With PBEsol, we obtain for N(C) (site 2 of 5) in Si8C7Ge [Pmm2, no. 25] (on 1 of 14 sublattice sites) a substitutional energy of -0.40 eV. With r2SCAN, we obtain for neutral Ge(Mn) in CaCoMnGe2 [I-4m2, no. 119] (25-atom simulation cell) a maximum local spin moment of 3.513 μ_B. Calculations on the (10-10) surface of KBr3 [R-3m] (10.7 Å film) with HISS (remark: doubtful: it includes the strain energy of another functional's geometry) yield a surface energy of 0.11 J/m². Calculations on Fe(Al) in cubic double perovskite Sr2AlNbO6 (on 1 of 4 sublattice sites) with PBEsol+DMFT yield a highest long-lived on-site d-electron moment in the paramagnetic (PM) phase of 4.628 μ_B and a largest instantaneous d-shell magnetic moment of 4.663 μ_B. Calculations on MgCd2Hg2Se5 [I-4m2] with PBEsol yield a stiffness matrix element C44 of 21.99 GPa, an isotropic Poisson ratio (VRH) of 0.368, a speed of sound (longitudinal, polycrystalline) of 3.379 km/s, an isotropic aggregate VS of 1.545 km/s and an elastic-constant Debye temperature TD of 170.5 K. Calculations on a neutral Te vacancy in CaTlTeI [R3m] (28-atom cell, from the pure elements) with LDA (remark: doubtful: it includes the strain energy of another functional's geometry) yield a defect formation enthalpy ΔHf of 3.11 eV. With HSE06, we obtain for neutral V(Hf) (site 3 of 3) in a sheet of Hf3ZrS2Se6 (36-atom simulation cell) a calculated largest energy gap near the Fermi level of 1.801 eV and a calculated electronic gap between occupied and empty levels of 1.801 eV. With optB88-vdW, we obtain for the (10-11) face of Ru2Pt3 [R-3m, no. 166] (7.0 Å thin film) an electron work function of 5.49 eV. With HSE06, we obtain for Ir(Rh) in V6RhPt [Pm-3, no. 200] (on 1 of 4 sublattice sites) a substitutional energy of -0.78 eV. With PET-MAD-S 1.6 (machine-learned potential), we obtain for the (010) face of RbGeF2Cl [P2_1/m, no. 11] (12.0 Å thin film) a surface energy of 0.17 J/m². Calculations on Se(S) (site 2 of 3) in a sheet of W2S3Te (doped with 16.7% selenium) with WC (remark: doubtful) yield a valence band maximum below the vacuum level of 5.89 eV. With r2SCAN, we obtain for Al6P3AsSb2 [Pm, no. 6] a lattice parameter a of 5.731 angstrom, a lattice parameter b of 4.053 angstrom and a unit-cell parameter c of 12.18 angstrom. With SevenNet-0 (machine-learned potential), we obtain for HfTiPd4O12 [C2/m, no. 12] an isotropic aggregate VS of 2.700 km/s and an elastic-constant Debye temperature TD of 404.2 K. Calculations on neutral V(Ba) (site 2 of 2) in Ba3NbTi2O9 [P-3m1, no. 164] (30-atom cell, μi = μi(pure element)) with LDA (remark: doubtful: it includes the strain energy of another functional's geometry) yield a defect formation enthalpy ΔHf of 5.68 eV. Calculations on the (10-10) surface of Sc6RuP2 [P-62m] (18.5 Å film) with r²SCAN+rVV10+SOC yield a density of states N(E) averaged over approximately EF ± 0.2 eV of 0.964 states/eV per atom. With HSE06, we obtain for Se(O) (site 1 of 2) in ramsdellite TiO2 (on 1 of 16 sublattice sites) (remark: doubtful: it includes the strain energy of another functional's geometry) a substitutional energy of 4.80 eV. With HISS, we obtain for the (101) face of Sr5AgZn4 [P4/mmm, no. 123] (7.5 Å thin film) a calculated band gap Eg of 0.00 eV. With HSE06, we obtain for Cd(Ge) in chalcopyrite MgGeP2 (on 1 of 8 sublattice sites) a calculated largest energy gap near the Fermi level of 2.017 eV and a calculated electronic gap between occupied and empty levels of 0.000 eV. Experimentally, undoped MgGeP2 (sphalerite, F-43m) has a band gap of 2.0 eV. Calculations on α-Cu3V2O8 [P-1] with B3PW91 yield a calculated largest energy gap near the Fermi level of 2.779 eV, a calculated electronic gap between occupied and empty levels of 2.779 eV and a maximum local spin moment of 0.719 μ_B. Measurements on Cu3V2O8 (P-1) find a band gap of 2.18 eV (powder, diffuse reflectance). Calculations on Si(Sb) in YSbS3 [P2_1/m, no. 11] (on 1 of 6 sublattice sites) with HSE06 yield a calculated largest energy gap near the Fermi level of 1.233 eV, a calculated electronic gap between occupied and empty levels of 1.233 eV, a total magnetic moment per cell of 1 μ_B and a maximum local spin moment of 0.251 μ_B. Calculations on the (11-20) face of Ti2RhN [R-3m, no. 166] (5.8 Å thin film) with HSE06 yield an electron work function of 3.48 eV. Calculations on TiVCrMn [F-43m] with r2SCAN yield a lattice parameter a of 5.856 angstrom. Calculations on Ni substituting for Au in Sc5Co2Au [Fmmm] (1 in 4) with optPBE-vdW yield a density of states N(E) averaged over approximately EF ± 0.4 eV of 1.071 states/eV per atom. With HSE06, we obtain for a neutral B interstitial in Sr3NiAg [P-1] (30-atom cell) a density of states N(E) averaged over approximately EF ± 0.4 eV of 0.619 states/eV per atom. With HSE06, we obtain for HMgOF [Pmn2_1, no. 31] a calculated band gap Eg of 7.05 eV. Calculations on neutral Ta(i) in HfZrTaS6 [P312, no. 149] (27-atom simulation cell) with OFR2 yield a density of states N(E) averaged over approximately EF ± 0.4 eV of 0.357 states/eV per atom. With PET-OMat-S (machine-learned potential), we obtain for Mg5Au3 [I4/mcm] a volume per atom of 19.2 Å³ per atom. With r2SCAN, we obtain for Ba(K) (site 2 of 2) in K2InBiCl6 [R3, no. 146] (on 1 of 8 sublattice sites) a substitutional energy of -0.53 eV. With SevenNet-0 (machine-learned potential), we obtain for TaNb6 [I4/mmm, no. 139] a Hill shear modulus of 5.99 GPa, an E_VRH of 17.76 GPa, a stiffness matrix element C11 of 214.0 GPa, a stiffness matrix element C12 of 160.7 GPa, a stiffness matrix element C13 of 160.6 GPa and a stiffness matrix element C33 of 214.9 GPa. Calculations on the (110) face of Ca5Ga [P4/mmm, no. 123] (5.3 Å thin film) with vdW-DF3-opt2 yield an electron work function of 3.00 eV. Calculations on Mg2STe [I-42d, no. 122] with HSE06 yield a calculated minimum vertical band gap of 3.354 eV. With PBEsol, we obtain for La18Ir3Co2Ni [P-1, no. 2] a density ρ of 6.933 g/cm^3, an average nearest-neighbor distance of 2.761 angstrom, a lattice parameter a of 7.612 angstrom, a lattice parameter b of 10.19 angstrom, a unit-cell parameter c of 11.74 angstrom and a mean bond length at the Co site for 6-fold coordination of 2.735 angstrom.